With PBE0, we obtain for rhodium(III) sulfide (Rh2S3) in Pbcn, No. 60 a calculated least direct gap of 1.84 eV. When it is measured, the band gap is 0.8 eV (300 K, thermal activation). With r²SCAN0, we obtain for In2Ag2GeSe6 in Cc, No. 9 (geometry optimized at the r²SCAN+rVV10 level) a calculated band gap of 2.25 eV. When it is measured, the optical gap is 1.55 eV (single crystal, 300 K, at fixed absorption level 300 cm-1, optical transmission). Calculations on hexagonal close-packed osmium with optB86b-vdW yield a longitudinal speed of sound of 5.88 km/s, a transverse speed of sound of 3.47 km/s and a Debye temperature of 473 K. In the lab, Os (P63/mmc) shows a longitudinal speed of sound of 5750 m/s (polycrystal, 293 K), a transverse speed of sound of 3340 m/s, or 3.34 km/s (hcp) and a Debye temperature of 500 K (0 K). With HSEsol, we obtain for rocksalt rubidium hydride a calculated band gap of 3.73 eV. In experiments on RbH (Fm-3m), the band gap is 4.91 eV (powder, optical transmission). Calculations on β-lithium gallate with vdW-DF-cx yield an isotropic shear modulus of 45.5 GPa, an isotropic Young's modulus of 117 GPa, an isotropic Poisson's ratio of 0.281, an elastic constant C11 of 165 GPa, an elastic constant C12 of 69.9 GPa and an elastic constant C13 of 52.5 GPa. Calculations on Co3CeB2 in P6/mmm, No. 191 with vdW-DF3-opt2 yield an energy of formation of -0.51 eV/atom. Calculations on sulvanite Cu3VS4 in P-43m with RPBE (remark: the highest of several) yield a LO phonon at Γ of 436 cm⁻¹. Calculations on hexagonal GaPtMn in P63/mmc, No. 194 with BEEF-vdW, with its ensemble's spread yield an energy of formation of -0.48 eV/atom. Calculations on AuBe5-type Ni5Zr in F-43m, No. 216 with revPBE+D3 yield a volume of 12.0 Å³/atom. Calculations on AgPd(IO3)3 in P-1 with r²SCAN0 yield a volume of 15.7 Å³/atom. In experiments on it, the volume is 15.61 Å³/atom (173 K, diffraction). With DFT (PBEsol), we obtain for filled skutterudite Os4EuSb12 a net moment of 0.36 μB/atom. In experiments on it, the saturation moment per atom is 0.353 μB (filled skutterudite, single crystal, printed per Eu). Calculations on trimanganese tetraoxide (Mn3O4) in I41/amd, No. 141 with r²SCAN+D3 (remark: D3 may have made this false; without LO-TO splitting) yield a top optical phonon of 633 cm-1. In the lab, it shows a highest zone-centre phonon of 660 cm⁻¹ (tetragonal spinel, single crystal, 300 K, Raman scattering).